First-principles data

compound  symmetry  system  experiment  theory  remark  result
orthorhombic Ta2NbGe6 (tantalum niobium germanide)  C222, No. 21  -  -  GGA-PBE  -  density of states within about 0.2 eV of the Fermi level 0.392 states/eV per atom
Ta3Ge2Si4  C2  +2% uniaxial strain along [100]  -  GGA-PBEsol  -  density of states within about 0.2 eV of the Fermi level 0.368 states/eV per atom
cubic intermetallic GaPt7  Fm-3m, No. 225  -  -  r²SCAN  -  density of states within about 0.2 eV of the Fermi level 1.069 states/eV per atom
hexagonal intermetallic MoRu  P-6m2, No. 187  -1.2% biaxial strain in the (0001) plane  -  r2SCAN+SOC  -  density of states within about 0.2 eV of the Fermi level 0.782 states/eV per atom; mean Fermi velocity 5.578 10⁵ m/s; energy relative to the unstrained cell 8.415 meV/atom; mean in-plane stress, positive in tension -7.938 GPa
orthorhombic Zn3SSe2  Immm, No. 71  -  -  GGA-PBEsol  -  density of states within about 0.2 eV of the Fermi level 0.275 states/eV per atom
hexagonal intermetallic HfAl  P-6m2, No. 187  -  -  vdW-DF-cx  -  density of states within about 0.2 eV of the Fermi level 1.055 states/eV per atom; mean Fermi velocity 3.808 10⁵ m/s
PdNiGeSi  P4mm  +0.8% biaxial strain in the (100) plane  -  GGA-PBEsol  -  density of states within about 0.2 eV of the Fermi level 0.303 states/eV per atom; energy relative to the unstrained cell 0.343 meV/atom; mean in-plane stress, positive in tension 0.563 GPa
Cu6ZnGe  P-6m2  -1.6% biaxial strain in the (0001) plane  -  LDA  -  density of states within about 0.2 eV of the Fermi level 0.283 states/eV per atom
tetragonal intermetallic NiFe  I41/amd, No. 141  -  NiFe (alloy, Fm-3m): ordered moment 2.6 μB (for Fe, neutron diffuse scattering)  GGA-PBEsol  -  density of states within about 0.2 eV of the Fermi level 1.026 states/eV per atom; mean Fermi velocity 2.552 10⁵ m/s; spin polarisation near the Fermi level -65.72 %; largest spin moment on one atom 2.548 μB; Drude plasma energy (mean over directions) 5.858 eV; Drude plasma energy (in the basal plane) 5.763 eV
AgAl3  P4/mmm  -2% biaxial strain in the (001) plane  -  LDA  doubtful  density of states within about 0.2 eV of the Fermi level 0.349 states/eV per atom; mean Fermi velocity 9.797 10⁵ m/s
Ti4HgPbC2  P-6m2  -0.5% biaxial strain in the (11-20) plane  -  r2SCAN+rVV10  -  density of states within about 0.2 eV of the Fermi level 0.350 states/eV per atom
MgPbB4C4  P2/m  -  -  GGA-PBEsol  -  density of states within about 0.2 eV of the Fermi level 0.115 states/eV per atom
hexagonal BaZrSe3 (barium zirconium selenide)  P63/mmc, No. 194  on the lattice of BaZrS3  -  GGA-PBEsol  -  density of states within about 0.2 eV of the Fermi level 0.266 states/eV per atom
trigonal intermetallic PtCo2Ni  P3m1, No. 156  -0.8% uniaxial strain along [1-100]  -  GGA-PBE  -  density of states within about 0.2 eV of the Fermi level 0.853 states/eV per atom; mean Fermi velocity 3.638 10⁵ m/s; spin polarisation near the Fermi level -59.76 %; largest spin moment on one atom 1.814 μB
trigonal CdGeN2  P3m1, No. 156  at 3 GPa  -  GGA-PBEsol  -  density of states within about 0.2 eV of the Fermi level 0.116 states/eV per atom
rhombohedral intermetallic W6Mo  R-3, No. 148  +4.5% biaxial strain in the (0001) plane  -  r²SCAN  doubtful  density of states within about 0.2 eV of the Fermi level 0.403 states/eV per atom
tetragonal intermetallic LiAu  I41/amd, No. 141  -  -  SCAN  -  density of states within about 0.2 eV of the Fermi level 0.310 states/eV per atom; mean Fermi velocity 7.735 10⁵ m/s
HfSnSe4 (hafnium tin selenide)  -  sheet  -  LDA  -  density of states within about 0.2 eV of the Fermi level 0.218 states/eV per atom
hexagonal NiMnP (nickel manganese phosphide)  P-62m, No. 189  -  -  GGA-PBE  -  density of states within about 0.2 eV of the Fermi level 0.619 states/eV per atom; spin polarisation near the Fermi level -62.35 %; largest spin moment on one atom 2.400 μB
GeSc2Se2Te2  -  sheet, -1% biaxial strain in its plane  -  r²SCAN  -  density of states within about 0.2 eV of the Fermi level 0.234 states/eV per atom
SrRuO3  I4/mcm  -  SrRuO3 (Pnma): ordered moment 1.4 μB (for Ru, at a low temperature, by neutron diffraction, on a powder)  GGA-PBE  -  density of states within about 0.2 eV of the Fermi level 0.466 states/eV per atom; spin polarisation near the Fermi level -25.87 %; largest spin moment on one atom 1.209 μB
Sn2Si3C2Ge3  R3m  +2.4% biaxial strain in the (0001) plane, other dimensions held  -  GGA-PBEsol  -  density of states within about 0.2 eV of the Fermi level 0.129 states/eV per atom; energy relative to the unstrained cell 12.11 meV/atom; mean in-plane stress, positive in tension 4.165 GPa
monoclinic Ti2NbMoC4 (titanium niobium molybdenum carbide)  P2/m, No. 10  -  -  optB86b-vdW  -  density of states within about 0.2 eV of the Fermi level 0.379 states/eV per atom
orthorhombic ZrNiGe2 (zirconium nickel germanide)  Pmn21, No. 31  +1% biaxial strain in the (001) plane  -  GGA-PBE  -  density of states within about 0.2 eV of the Fermi level 0.432 states/eV per atom; energy relative to the unstrained cell 1.823 meV/atom; mean in-plane stress, positive in tension 1.868 GPa
tetragonal intermetallic Y2RhZn  P4/mmm, No. 123  +3% biaxial strain in the (001) plane  -  GGA-PBEsol  doubtful  density of states within about 0.2 eV of the Fermi level 0.711 states/eV per atom; mean Fermi velocity 4.648 10⁵ m/s; energy relative to the unstrained cell 14.05 meV/atom
TaNbC2  P-6m2  -  -  r²SCAN  -  density of states within about 0.2 eV of the Fermi level 0.425 states/eV per atom; mean Fermi velocity 6.222 10⁵ m/s
trigonal Si2CGe  P3m1, No. 156  -  -  PBE+D3(BJ)  -  density of states within about 0.2 eV of the Fermi level 0.179 states/eV per atom
fcc Pd  -  -1% biaxial strain in the (001) plane  -  LDA  -  density of states within about 0.2 eV of the Fermi level 2.037 states/eV per atom; mean Fermi velocity 3.094 10⁵ m/s; energy relative to the unstrained cell 1.391 meV/atom; mean in-plane stress, positive in tension -1.793 GPa
hexagonal FeTe  P63/mmc  -  FeTe (P4/nmm): ordered moment 2 μB (for Fe)  GGA-PBEsol  -  density of states within about 0.2 eV of the Fermi level 0.846 states/eV per atom; mean Fermi velocity 3.404 10⁵ m/s; spin polarisation near the Fermi level -6.94 %; largest spin moment on one atom 1.473 μB
WMoTe4 (tungsten molybdenum telluride)  -  sheet  -  BLYP  -  density of states within about 0.2 eV of the Fermi level 0.173 states/eV per atom
trigonal intermetallic RuCoNi  P3m1, No. 156  +2% biaxial strain in the (0001) plane  -  GGA-PBE  -  density of states within about 0.2 eV of the Fermi level 1.452 states/eV per atom; mean Fermi velocity 2.919 10⁵ m/s; spin polarisation near the Fermi level -18.85 %; largest spin moment on one atom 1.425 μB
Sr2MnCoO6  P4/mmm  -1.6% biaxial strain in the (100) plane  -  LDA  -  density of states within about 0.2 eV of the Fermi level 0.665 states/eV per atom; spin polarisation near the Fermi level 12.90 %; largest spin moment on one atom 2.155 μB; energy relative to the unstrained cell 5.561 meV/atom; mean in-plane stress, positive in tension -5.229 GPa